Simulation summary

| Compound | Symmetry | System | Theory | Bulk modulus [GPa] | experimental value |
|---|---|---|---|---|---|
| Fe3OsTa4 | No. 123 | - | r²SCAN | 233 | - |
| FeSbO4 (iron antimonate) | No. 109 | - | MACE-MPA-0 (machine-learned potential) | 148 | - |
| Ni4PtCo3 | No. 8 | - | EAM (force field) | 186 | - |
| CdNiCe | No. 189 | - | MACE-MPA-0 (machine-learned potential) | 71 | - |
| In2Cu2NiAuTa2 | No. 115 | - | HSE | 164 | - |
| Ag2IrBr6 | R-3 | on the lattice of Ag2IrCl6 | r2SCAN+D3(BJ) | 65 | - |
| Li2ThBi2 | P-3m1 | - | GGA-PBEsol | 39 | - |
| TaCd2N3 | No. 12 | - | SevenNet-0 (machine-learned potential) | 112 | - |
| TiHgCu2S2Se2 | No. 42 | - | SevenNet-0 (machine-learned potential) | 55 | - |
| Co3Si | No. 63 | - | PET-OMat-S (machine-learned potential) | 208 | - |
| Au4Pd3Mn | No. 71 | - | MACE-MPA-0 (machine-learned potential) | 139 | - |
| Mg6MnAs2 | P-62m | - | PET-OMat-S (machine-learned potential) | 57 | - |
| Cu2ZnGeTe3Se | Amm2 | Cm order with 42% unlike pairs | SevenNet-l3i5 (machine-learned potential) | 51 | - |
| Cs3SO4F | I4/mcm | - | GGA-PBEsol | 28 | - |
| Ni2B | P63/mmc | - | r²SCAN | 214 | Ni2B (I4/mcm): bulk modulus 236.8 GPa (powder, high-pressure X-ray diffraction) |
| PdSrSb3 | No. 107 | - | GGA-PBEsol | 66 | - |